Simulation summary

compound & symmetry & system & experiment & functional & remark & highest optical phonon frequency at Γ [cm^-1] \\
\hline
strontium carbonate (SrCO$_3$) & #160 & [1$\bar{1}$00] axis strained uniaxially by +2% & unstrained SrCO3 (Pnma): highest zone-centre phonon = 1546 cm⁻¹ (298 K, Raman spectroscopy) & HSE06 & without LO-TO splitting & 1485 \\